We ran r2SCAN+U on Ba2VO4 (P21/c) and found that its G is 33 GPa and its modulus of elasticity is 85 GPa.

We ran r2SCAN+rVV10 on gamma-selenium(IV) oxide (Pmc21, no. 26) and found that its G is 17 GPa and its modulus of elasticity is 44 GPa.

In experiments on NbN (hexagonal epsilon, P63/mmc), the shear modulus is 201 GPa (ceramic, 300 K, ultrasonic measurements). In experiments on NbN (hexagonal), the Young's modulus is 480 GPa. When delta′-niobium mononitride is calculated with DFT-r2SCAN, the G is 212 GPa and the modulus of elasticity is 525 GPa.

When Sb4Se3 (R-3m, no. 166) is calculated with r2SCAN+rVV10, the G is 21 GPa and the modulus of elasticity is 54 GPa.